Calculated properties

Within PET-OMAD-S (machine-learned potential), Zr3As [P63/mmc] is found to have a single-crystal elastic constant C11 of -1811 GPa, a single-crystal elastic constant C12 of 2080 GPa, a single-crystal elastic constant C13 of 69.12 GPa, a single-crystal elastic constant C33 of 180.2 GPa and a single-crystal elastic constant C44 of 29.60 GPa.
MoPtS4 [P2/m, no. 10] was studied in LDA, where its near-Fermi-level density of states (DOS, window half-width ≈ 0.2 eV) equals 0.548 states/eV per atom.
Within PBE0@PBE, perovskite BaZrS3 [Pnma] is found to have a calculated lowest direct bandgap of 2.666 eV. When it is measured, the band gap is 1.92 eV (single crystal, 295 K, band-to-band photoluminescence).
La3TlC [Pm-3m, no. 221] was studied in PBEsol, where its atomic volume equals 27.5 Å^3/atom.
InGaN2 [P3m1, no. 156] was studied in r2SCAN, where its lattice constant a equals 3.365 Å, its unit-cell edge length c equals 5.509 Å, its mass density equals 6.533 g/cm^3 and its avg. NN distance r_NN equals 1.998 Å.
zircon-type LuPO4 [I41/amd] was studied in PBEsol, where its min. optical phonon freq. at Γ (imag. as negative) equals 112.3 1/cm, its direction-averaged optical dielectric constant equals 3.397, its direction-averaged n(0) equals 1.843 and its birefringence Δn (n_e − n_o) equals 0.103. In the lab, it shows a refractive index of 1.675 (at 589 nm, in the basal plane).
Within PBEsol, YAl2N3 [Cmc2_1, no. 36] is found to have an atomic volume of 12.4 Å^3/atom.
B6N5P [R32, no. 155] was studied in LDA, where its conduction-band effective mass equals 0.68 m_e.
Within PBEsol, TiIrO4 [Cmmm, no. 65] (uniaxially strained by +2% along [001], zero transverse strain) (remark: without LO-TO splitting) is found to have a highest Γ-point phonon frequency of 748 1/cm.
Within PBEsol, Zr2Mo2InTe8 [Imm2, no. 44] (remark: doubtful: it includes the strain energy of another functional's geometry) is found to have a formation energy from the elements of -0.47 eV per atom.
Within PBE, Mg3CdSnSiO8 [R3m, no. 160] is found to have a conduction-band effective mass of 0.30 m_e.
Mg3SiO5 [R3m] was studied in PBE, where its formation energy from the elements equals -2.62 eV per atom.
2H-indium monoarsenide was studied in LDA, where its atomic volume equals 27.3 Å^3/atom. Measurements on InAs (F-43m) find a volume of 27.79 Å³/atom (diffraction).
Sc2InGaSe6 [R3, no. 146] was studied in vdW-DF-cx (remark: without LO-TO splitting), where its highest Γ-point phonon frequency equals 248 1/cm.
Within PBEsol, BaCaNb2O6 [P4/mmm, no. 123] (remark: without LO-TO splitting) is found to have a highest Γ-point phonon frequency of 689 1/cm.
Within PET-OMat-S (machine-learned potential), BaPd2Sb2 [P4/mmm, no. 123] is found to have a single-crystal elastic constant C44 of 23.22 GPa, a Hill-averaged Poisson ratio of 0.307, a longitudinal wave velocity of the polycrystalline aggregate of 3.432 km s⁻¹, a S-wave velocity of the polycrystalline material of 1.810 km s⁻¹ and a Debye temperature Θ_D from the average sound velocity of 203.5 K.
2H-tungsten(IV) telluride (-1.5% (0001) biaxial strain) was studied in PBE0, where its calculated energy gap equals 1.81 eV. Experimentally, WTe2 (1T' monolayer, Pmn21) has a band gap of 0.06 eV (monolayer, film, doped, ARPES).
Within SevenNet-l3i5 (machine-learned potential), Sn2Si7C [P1, no. 1] (-2.4% (001) biaxial strain) (remark: doubtful: it relaxed to a cell whose proportions differ from the given one's by over 8%) is found to have an energy relative to the unstrained structure of 7.787 meV atom⁻¹ and an avg. in-plane stress (+ = tension) of -2.541 GPa.
Within LDA, YTlO3 [R32, no. 155] is found to have a conduction-band effective mass of 0.25 m_e.
Na2HCl [R-3m, no. 166] was studied in SevenNet-l3i5 (machine-learned potential), where its G_Hill equals 12.14 GPa, its Hill Young's modulus E_H equals 30.91 GPa, its single-crystal elastic constant C11 equals 45.37 GPa, its single-crystal elastic constant C12 equals 20.30 GPa, its single-crystal elastic constant C13 equals 12.78 GPa and its single-crystal elastic constant C33 equals 29.10 GPa.
A free-standing 2D crystal of GeSSe was studied in revPBE+D3(BJ), where its electron affinity χ equals 5.44 eV.
Within r2SCAN, Sc4YN5 [Immm, no. 71] (remark: doubtful) is found to have a conduction-band effective mass of 0.23 m_e.
Si3C [P3m1, no. 156] (+0.8% (0001) biaxial strain) was studied in GFN1-xTB (tight binding), where its atomic volume equals 16.6 Å^3/atom.
Within MACE-MPA-0 (machine-learned potential), Pd2RuPtGe4 [Pm, no. 6] is found to have a G_Hill of 47.33 GPa, a Hill Young's modulus E_H of 126.9 GPa, a Hill-averaged Poisson ratio of 0.341, a longitudinal wave velocity of the polycrystalline aggregate of 4.375 km s⁻¹, a S-wave velocity of the polycrystalline material of 2.150 km s⁻¹ and a Debye temperature Θ_D from the average sound velocity of 284.0 K.